Computed values

compound, symmetry, system, measured, functional, atomic volume [Å³ per atom]
monoclinic AgSe8Y5, #12, -, -, DFT-r2SCAN, 27.4
Zn(OH)F, Cmc21, -, Zn(OH)F (Pnma): volume 9.38 Å³/atom (diffraction), DFT-r2SCAN, 9.9
orthorhombic ordered Cd0.5Zn0.5Se0.5S0.5, #16, -, -, DFT-r2SCAN, 23.9
triclinic Be2O5Tm2, #2, -, -, DFT-r2SCAN, 11.9
orthorhombic CrF7Zn, #74, -, -, r2SCAN+rVV10, 13.1
orthorhombic aluminium orthoborate, #62, -, AlBO3 (R-3c): volume 7.91 Å³/atom (diffraction), DFT-r2SCAN, 8.2
trigonal BRu3, #162, -, -, DFT-r2SCAN, 12.2
rhombohedral GaS2Y, #166, -, -, r2SCAN+rVV10, 23.6
rhombohedral OSeZr, #166, -, -, r2SCAN+rVV10, 18.0
HeNi4P12, Im-3, -, -, DFT-r2SCAN, 14.0
hexagonal Ba5Ge12Mg19, #189, -, -, DFT-r2SCAN, 23.5
monoclinic AgLa2O2P, #12, -, -, DFT-r2SCAN, 22.6
Y4Rh3Pt9, I4/mmm, -, -, DFT-r2SCAN, 16.9
Ni16Ge4Si4C, Cm, no spin, -, DFT-r2SCAN, 11.1
Ga2MoO6, Pbcn, -, -, r2SCAN+rVV10, 10.1
Ca4SnAs4, P-421c, -, -, r2SCANh, 27.9